With GFN1-xTB (tight binding), we obtain for tsumoite (BiTe) (+2.4% equibiaxial strain in (0001)) a volume of 31.3 Å³ per atom. In experiments on unstrained BiTe (P-3m1), the volume is 33.94 Å³/atom (diffraction).

Calculations on Fe3Co3Ni4 (P4mm) (+2% uniaxial strain along [001]) with MEAM (force field) yield a volume of 11.4 Å³ per atom.